r2SCAN run on Ta5WCo6 in Immm, on the lattice of Ta5WMo6 finished: theoretical band gap Eg = 0.0 eV
PBEsol run on hexagonal La₂O₂S finished: lowest q = 0 optical phonon frequency ν_opt (minus sign if imaginary) = 105.5 cm^-1
MS-B86bl run on CoPd₂ in No. 71, +2.25% biaxial strain in the (001) plane finished: net magnetization = 0.9 Bohr magnetons per atom
r2SCAN run on Mg₃Ni₂In₂ in No. 166 finished: elastic stiffness c33 = 108.8 GPa, elastic stiffness c44 = 32.88 GPa, Hill-averaged Poisson ratio = 0.309, longitudinal wave speed cL in a polycrystal = 4.592 km s⁻¹, vt (polycrystal) = 2.415 km s⁻¹, Debye temperature from elastic constants = 309.2 K
HSE06 run on Mg₂Sc₂O₅ in No. 194 finished: theoretical band gap Eg = 4.5 eV
HSE06 run on Cu₂Ni₃Sn₂ in No. 8, +1.5% shear strain between [100] and [010] finished: density of states N(E) averaged over approximately EF ± 0.2 eV = 0.444 states/eV per atom, strain energy = 0.219 meV/atom, shear stress σs = 0.292 GPa
r2SCAN run on Zn2HgTe3 in P1 finished: average electron effective mass = 0.10 m_e
PET-OMat-S+D3(BJ) (machine-learned potential) run on C₁₇H₁₀FN₃O₂ in No. 2, at 3 GPa finished: mean atomic volume = 9 Å³ per atom; vs experiment: C17H10FN3O2 (P-1) at ambient pressure: volume 10.26 Å³/atom (293 K, diffraction)
r2SCAN run on NaBe4As3 in P4/mmm finished: mean atomic volume = 16 Å³ per atom
SevenNet-0+D3(BJ) (machine-learned potential) run on C₁₀Br₈N₂ in No. 14 (remark: without LO-TO splitting) finished: top zone-centre optical mode = 2069 cm^-1
PBEsol run on AgAuZnSiS4 in I-4, +1% biaxial strain in the (001) plane finished: mean atomic volume = 20 Å³ per atom
r²SCAN-L run on CdScPdNi in No. 216 finished: formation energy = -0.5 eV/atom
r2SCAN run on ordered Sn₀.₆₂₅Si₀.₃₇₅ in No. 115, +1.12% shear strain between [110] and [001] finished: density of states N(E) averaged over approximately EF ± 0.2 eV = 0.079 states/eV per atom, strain energy = 0.450 meV/atom, shear stress σs = 0.442 GPa
r2SCAN run on ErZrBi in No. 129 finished: net magnetization = 0.9 Bohr magnetons per atom
r²SCAN+rVV10 run on Ni2AuCuSn4 in P312 finished: density of states N(E) averaged over approximately EF ± 0.4 eV = 0.401 states/eV per atom, ΔE vs. P3̄m1 order = 10.15 meV/atom
r2SCAN run on CsRb₃P₂I₁₀ in No. 25 finished: formation energy = -1.0 eV/atom
WC run on CaBi₂HfO₆ in No. 146 (remark: doubtful: it includes the strain energy of another functional's geometry) finished: formation energy = -2.3 eV/atom
MEAM (force field) run on Pt5Ni2 in I4/mmm, +1% uniaxial strain along [110] finished: mean atomic volume = 14 Å³ per atom
r2SCAN run on Ca2NbBiO6 in R3 finished: D_calc = 5.493 g/cm3, average nearest-neighbour interatomic distance = 2.092 Å, unit cell dimension a = 5.710 Å, c = 15.35 Å, ⟨dNN⟩ (Nb site, 6-fold coordination) = 2.026 Å
SevenNet-l3i5 (machine-learned potential) run on Cs₂BaF₄ in No. 139 finished: mean atomic volume = 29 Å³ per atom
HSE06 run on Rb₂MgMnF₆ in No. 123 (remark: not the ground state) finished: mean atomic volume = 15 Å³ per atom
HSE06+D3 run on IF5 in Cmc21 finished: theoretical band gap Eg = 6.6 eV
PBEsol run on Mo₂Co₅Ir in No. 38 finished: D_calc = 12.04 g/cm3, average nearest-neighbour interatomic distance = 2.490 Å, unit cell dimension a = 4.093 Å, cell parameter along the b axis = 5.168 Å, c = 8.852 Å, ⟨dNN⟩ (Ir site, 12-fold coordination) = 2.559 Å
MACE-MPA-0 (machine-learned potential) run on TiVMoN₃ in No. 156 (remark: without LO-TO splitting) finished: top zone-centre optical mode = 482 cm^-1
CHGNet 0.3.0 (machine-learned potential) run on Sn₅SSe₃Te in No. 160 finished: mean atomic volume = 28 Å³ per atom
PBEsol run on AgTlMnTe₂ in No. 22, at 1 GPa finished: mean atomic volume = 26 Å³ per atom
LDA run on Be₂CuGaTe₄ in No. 121 finished: mean atomic volume = 24 Å³ per atom
PBEsol+D3 run on Li4SnSiS6 in P1 finished: mean atomic volume = 20 Å³ per atom
CHGNet 0.3.0+D3(BJ) (machine-learned potential) run on CsKIn₂F₆ in No. 146, +2.4% biaxial strain in the (10-10) plane, other dimensions held finished: strain energy = 3.735 meV/atom, mean in-plane stress σ∥ (positive = tensile) = 1.267 GPa
PBEsol run on NaSbF6 in Fm-3m (remark: doubtful) finished: hole effective mass mh* harmonically averaged over directions = 5.106 m_e
r2SCAN run on CsKNaSb in No. 164 finished: theoretical minimum vertical band gap = 0.860 eV
PBEsol run on Hf₂ZrSnO₈ in No. 111 finished: 50th-percentile optical transition energy = 8.376 eV